Calculated properties

| Crystal | Space group | Case | Functional | Remark | Mean atomic volume [A^3/atom] | measured |
|---|---|---|---|---|---|---|
| monoclinic Sn2Li2AgCsS4 | No. 8 | - | r²SCAN | - | 29.7 | - |
| orthorhombic Rh2Re | No. 63 | - | r2SCAN+SOC | - | 13.9 | - |
| rhombohedral P | No. 166 | - | SevenNet-0+D3(BJ) (machine-learned potential) | - | 23.6 | P (Cmce): volume 19.03 Å³/atom (293 K, diffraction) |
| tetragonal Ni2LaGe2 | No. 139 | - | PBEsol | - | 16.9 | - |
| orthorhombic Ru3CuNi2Pt2 | No. 69 | +1% isotropic strain within the (001) plane | r²SCAN | - | 13.2 | - |
| cubic SnNiLuLi | No. 216 | -2% isotropic strain within the (001) plane | r²SCAN | - | 16.1 | - |
| rhombohedral YCsS2 | No. 160 | - | OFR2 | - | 28.2 | - |
| rhombohedral ordered Sc0.25In0.25Al0.5N | No. 166 | - | r²SCAN | - | 10.1 | - |
| LaAg2Al2 | I4/mmm | at 6 GPa | LDA | - | 19.2 | - |
| orthorhombic TeS2 | No. 43 | - | PBEsol | - | 25.7 | - |
| tetragonal PdIrHf2 | No. 139 | - | vdW-DF-cx | - | 17.4 | - |
| trigonal PbRbSbCl6 | No. 149 | at 1 gigapascals | PBEsol+D3 | - | 31.0 | - |
| orthorhombic Al4NiCuIr2 | No. 21 | - | r2SCAN-L | - | 13.2 | - |
| cubic HfK2TeO6 | No. 225 | - | PBEsol | - | 12.8 | - |
| CrPt4 | I4/m | - | SevenNet-l3i5 (machine-learned potential) | not the ground state | 15.1 | - |
| cubic NiY | No. 221 | - | MS-B86bl | - | 19.3 | NiY (Pnma): volume 20.34 Å³/atom (diffraction) |
| hexagonal Co2Ru3W | No. 187 | - | r²SCAN | - | 13.2 | - |
| tetragonal ordered Cd0.25Mg0.75O | No. 115 | - | r²SCAN | - | 12.9 | - |
| orthorhombic Pt3Cu2La | No. 65 | - | BEEF-vdW | - | 18.1 | - |
| tetragonal Zn5CuPt2 | No. 139 | - | r2SCAN+rVV10 | - | 13.5 | - |
| orthorhombic ZrSi2C3 | No. 44 | under uniaxial strain of -1.5% in the [010] direction | HSE06 | - | 12.0 | - |
| orthorhombic PtCo | No. 51 | - | EAM (force field) | not the ground state | 12.7 | PtCo (P4/mmm): volume 13.34 Å³/atom (diffraction) |
| cubic IrNiMg2 | No. 225 | - | SCAN+rVV10 | - | 13.8 | - |
| tetragonal TaHfYO6 | No. 102 | - | MACE-MPA-0+D3(BJ) (machine-learned potential) | - | 13.1 | - |
| RbPtO6I | P312 | -1.6% biaxial strain in the (11-20) plane | vdW-DF | - | 17.8 | - |
| monoclinic AuTa5 | No. 10 | - | BEEF-vdW | - | 18.2 | - |
| trigonal GaNaS2 | No. 164 | - | PET-MAD-S 1.6 (machine-learned potential) | - | 18.7 | - |
| tetragonal ordered Cd0.4Zn0.6Te | No. 119 | - | r2SCAN+D3(BJ) | - | 30.6 | - |
| tetragonal BeBa2N2 | No. 139 | - | PBEsol | - | 19.8 | - |
| orthorhombic CuCoTi | No. 63 | - | SevenNet-l3i5 (machine-learned potential) | - | 12.7 | - |
| RbNa2AgO2 | Pnnm | - | PBEsol | - | 18.8 | - |
| PdGaO2 | R-3m | - | r2SCAN+rVV10 | - | 11.2 | - |